* cubic CsSnBr3 in Pm-3m, +1.2% biaxial strain in the (111) plane: PET-MAD-S 1.6 (machine-learned potential) average volume per atom 39.8 Å3/atom
* Zn5MgO6 in #157, -1% (10-10) biaxial strain: GGA-PBE average volume per atom 12.2 Å3/atom
* ScInN2 in R-3m: PET-MAD-S 1.6 (machine-learned potential) average volume per atom 11.9 Å3/atom
* marcasite-type RuP2: SevenNet-l3i5 (machine-learned potential) average volume per atom 14.7 Å3/atom [expt.: volume = 14.42 Å³/atom (diffraction)]